At the r2SCAN level, BaCF (C2/m) (-1.2% biaxial strain in the (001) plane) shows an energy relative to the unstrained cell of 1.601 meV/atom and a mean in-plane stress, positive in tension of -0.981 GPa.
According to HSE12, ZrSi2-type HfSi2 has a volume of 16 Å³/atom. Measurements on it find a volume of 16.23 Å³/atom (diffraction).
According to r2SCAN, Zr3Ti2Ag (P4/mmm) has a density of states within about 0.4 eV of the Fermi level of 1.073 states/eV per atom.
At the PET-OMAD-S (machine-learned potential) level, ScPd2In2 (P-3m1) shows a formation energy of -0.7 eV/atom.
At the BEEF-vdW level, LaHf2Ni (P4/mmm) shows a density of states within about 0.2 eV of the Fermi level of 1.246 states/eV per atom.
At the QSGW level, CsNaPH (P3m1) (at 2 GPa) shows a calculated band gap of 3.2 eV.
At the PBEsol level, MgLi2SnSe3Te (Cm) (remark: doubtful) shows a static dielectric constant of 9.
According to MACE-MPA-0+D3(BJ) (machine-learned potential), Ba3NiO4 (R-3c) has a volume of 19 Å³/atom.